Simulation summary

BiInSe₂ (R3̄m, #166) was studied in GGA-PBEsol, where its lattice parameter along the a axis equals 4.228 Å, its c equals 21.16 Å, its crystal density equals 7.329 g/cm3, its mean NN distance equals 2.990 Å and its minimum interatomic distance equals 2.969 Å.
As measured, CeO (Fm-3m) has a = 5.089 Å (powder). NaCl-type cerium monoxide was studied in r2SCAN meta-GGA, where its lattice parameter along the a axis equals 4.968 Å.